{"formula": "trigonal CsK2O8P2Sc", "sg": "P-3m1", "xc": "HSE12", "cell volume per atom [Å3/atom]": 14.8, "experiment": "volume = 14.72 Å³/atom (293 K, diffraction)"}
{"formula": "LaNbO4", "sg": "P2/c", "xc": "PBEsol", "remark": "without LO-TO splitting", "ω_max(Γ) [cm^-1]": 775, "experiment": "LaNbO4 (monoclinic fergusonite, C2/c): highest zone-centre phonon = 803.4 cm⁻¹ (powder, 300 K, Raman spectroscopy)"}
{"formula": "tetragonal AsO2Y2", "sg": "I4/mmm", "xc": "PBEsol", "remark": "without LO-TO splitting", "ω_max(Γ) [cm^-1]": 567}
{"formula": "tetragonal MoNi2Ru2", "sg": "I4mm", "xc": "HSE06", "cell volume per atom [Å3/atom]": 12.6}
{"formula": "monoclinic In5P4Sb", "sg": "Cm", "case": "+3% strain applied along the [100] axis", "xc": "r²SCAN", "strain energy per atom [meV atom⁻¹]": 7.377, "longitudinal stress in uniaxial tension (+) or compression (−) [GPa]": 2.872}
{"formula": "cubic V3Zn", "sg": "Pm-3n", "xc": "MACE-MPA-0 (machine-learned potential)", "remark": "without LO-TO splitting", "ω_max(Γ) [cm^-1]": 170}
{"formula": "trigonal B2GaN2P", "sg": "P3m1", "xc": "LDA", "formation energy from the elements [eV atom⁻¹]": -0.36}
{"formula": "BaSr2CaSeS3", "sg": "Pm", "xc": "HSE06", "theoretical electronic band gap [eV]": 3.15}